Benchmark for elpasolite Rb2KScF6 (Fm-3m)

### Lattice constant a
| source | value | notes |
|---|---|---|
| lab | 9.019 Å | 300 K, diffraction |
| r2SCAN | 9.029 Å | calculated |
| PBEsol | 9.001 Å | calculated |

### Volume
| source | value | notes |
|---|---|---|
| lab | 18.34 Å³/atom | 300 K, diffraction |
| PET-OMat-S (machine-learned potential) | 19.33 Å³/atom | calculated |
| PBE | 19.35 Å³/atom | calculated |
| WC | 18.34 Å³/atom | calculated |
| r2SCAN | 18.36 Å³/atom | calculated |
| MACE-MPA-0 (machine-learned potential) | 19.47 Å³/atom | calculated |
| HSE06 | 18.85 Å³/atom | calculated |
| r2SCAN+rVV10 | 17.98 Å³/atom | calculated |
| PBEsol | 18.23 Å³/atom | calculated |